PBE0-1/3 predicts that BaSr2Ti3O9 (space group P4/mmm) (on the lattice of BaSr2Hf3O9) has a calculated bandgap energy of 4.3 eV. r2SCAN meta-GGA gives W3Rh (space group Pm-3m) a calculated bandgap energy of 0.0 eV. rev-vdW-DF2 gives Ba2LaNbO6 (space group C2/m, no. 12) a calculated bandgap energy of 3.1 eV. HISS gives YZrN2 (space group P4/mmm) a calculated bandgap energy of 0.0 eV. optB88-vdW gives CoAuBi3 (space group P21/m, no. 11) a calculated bandgap energy of 0.0 eV. HSE06 hybrid DFT predicts that Ti2Co (space group I4/mmm, no. 139) has a calculated bandgap energy of 0.0 eV. As measured, Ti2Co (Fd-3m) has a band gap of 0 eV (a metal, no gap). PBEsol+D3 gives rhombohedral indium(II) selenide a calculated bandgap energy of 0.2 eV. Experiment gives it a band gap of 1.26 eV (γ, single crystal, 300 K, direct). evGW@r²SCAN gives Rb2Ga2SiGe (space group Amm2) a calculated bandgap energy of 0.2 eV. AM05 predicts that ScAlPAs (space group R3m, no. 160) ((11-20) plane strained biaxially by -1%) has a calculated bandgap energy of 0.9 eV. HSEsol gives ZnAg3 (space group Pm-3m, no. 221) a calculated bandgap energy of 0.0 eV. HSE06 hybrid DFT predicts that ordered WS0.5Se1.5 (space group P3m1, no. 156) has a calculated bandgap energy of 1.4 eV. N12 predicts that MgLaAgAu (space group R3m) has a calculated bandgap energy of 0.0 eV. HSE06 hybrid DFT gives Zr3PdPt2Zn3In3 (space group Imm2) (at 5 GPa) a calculated bandgap energy of 0.0 eV. HSE06 hybrid DFT predicts that ordered In1.25Ga0.25Al0.5O3 (space group P1, no. 1) ((100) plane strained biaxially by +1%) has a calculated bandgap energy of 3.4 eV. HSE06 hybrid DFT gives Zr2Ag3 (space group P4/nmm, no. 129) ((100) plane strained biaxially by +2%) a calculated bandgap energy of 0.0 eV. HSE06 hybrid DFT predicts that Na2MgC2O6 (space group R-3) has a calculated bandgap energy of 6.5 eV. HSE06 hybrid DFT predicts that CdHgBe2Te4 (space group P3m1) has a calculated bandgap energy of 1.3 eV. r2SCAN meta-GGA predicts that TaIrSi (space group F-43m, no. 216) has a calculated bandgap energy of 1.0 eV. HSE06 hybrid DFT gives Mg2HgSeTe2 (space group Cm) a calculated bandgap energy of 1.9 eV. DD-r²SCANH gives Cd2SiO4 (cadmium orthosilicate) (space group I-42m, no. 121) a calculated bandgap energy of 5.1 eV. HSE06 hybrid DFT gives Y3NbRu4 (space group P4/mmm) a calculated bandgap energy of 0.0 eV. HSE06 hybrid DFT predicts that ordered Mg0.5Hg0.5O (space group R-3m, no. 166) (8 GPa) has a calculated bandgap energy of 3.0 eV. HSE06 hybrid DFT gives BaSr2NiS3O (space group C2/c) (remark: doubtful) a calculated bandgap energy of 2.0 eV. DD-RSH-CAM gives InGa2Al3P6 (space group P3m1, no. 156) a calculated bandgap energy of 2.1 eV.